Compound	Space group	System	Functional	Remark	Volume [Å³ per atom]	lab value
Hg₆S₃SeTe₂	C2/m	-	DFT-r2SCAN	-	24.1	-
In₂Ga₂Se₃Te	Cm	biaxial ε∥ = -1%, (100) plane	r2SCAN+D3(BJ)	-	28.1	-
ScNi	Pm3̄m	-	DFT-PBEsol	-	15.2	volume = 15.94 Å³/atom (diffraction)
H2HgNCl	Pmma	+1% uniaxial strain along [010]	r2SCAN+D3(BJ)	-	15.0	-
MgSe₂	R3̄m	biaxial ε∥ = +3.6%, (0001) plane	DFT-PBEsol	-	25.9	-
HfTi2O	Cmmm	-	DFT-r2SCAN	-	14.5	-
Na₃TaSe₂S₂	Fmm2	-	SevenNet-0 (machine-learned potential)	-	30.7	-
Zn₄HgSTe₄	R3m	-	DFT-PBEsol	-	27.3	-
Cr₂MoRu	R3̄m	-	DFT-PBEsol	-	12.9	-
In2GaP2As	I-4m2	+1.5% biaxial strain in the (001) plane	BEEF-vdW	-	26.2	-
CaSe	R3m	-	DFT-r2SCAN	-	26.6	-
CsNa₂CuO₂	I4/mmm	-	GAM	-	19.4	-
AlB2P3	P3m1	-	PET-OMAD-S (machine-learned potential)	-	14.2	-
CdI2-type NiO₂	-	-	DFT (LDA)	-	9.2	-
SrYZn2Ga2	P-3m1	-	DFT-HSE06	-	22.8	-
Ca2HfSnO6	C2/m	-	AM05	-	12.8	-
Ag2CuAuGa8	I4/mmm	-	HSE12s	-	18.7	-
Rh₂CuSn	P4/mmm	-	DFT-HSE06	-	14.6	Rh2CuSn (Fm-3m): volume = 14.51 Å³/atom (diffraction)
zinc blende ZnS	-	under uniaxial strain of -2% in the [001] direction	PBEsol+U+D3(BJ)-ATM	-	18.9	unstrained ZnS (F-43m): volume = 19.84 Å³/atom (diffraction)
IrSi₂	Cmce	-	PET-OMat-S (machine-learned potential)	-	15.0	-
TaMoB₂	Amm2	-	DFT-HSE06	-	10.7	-
Hf₂C	P3̄1m	-	SOGGA11	-	16.7	-
Ba	Im3̄m	biaxial ε∥ = +3%, (001) plane	DFT-PBEsol	-	59.6	unstrained Ba (Im-3m): volume = 63.44 Å³/atom (300 K, diffraction)
CsSiS3	P-1	-	DFT-HSE06	doubtful: the cell's symmetry or starting geometry may have kept it from a lower structure	28.6	-
MgCdTe₂	P4̄m2	-	DFT (LDA)	-	32.4	-
Al₃P₂As	P3m1	under uniaxial strain of +0.75% in the [11̄00] direction	DFT-r2SCAN	-	21.3	-
MgZn₄S₃Se₂	R3m	-	DFT-PBEsol	-	21.1	-
Ge	Cmcm	-	DFT-PBEsol	-	24.6	Ge (Fd-3m): volume = 22.64 Å³/atom (298 K, diffraction)
Sr2TaO4	I4/mmm	at 2 GPa	HSE12	-	14.3	-
Ir₂AlGa	Fm3̄m	-	DFT (LDA)	-	13.4	-
Ni₂Co₃Pd	P6̄m2	biaxial ε∥ = -0.5%, (112̄0) plane	DFT-r2SCAN	-	11.4	-
RbSr₂O₆I	R3̄	-	r2SCAN+D4	-	16.3	-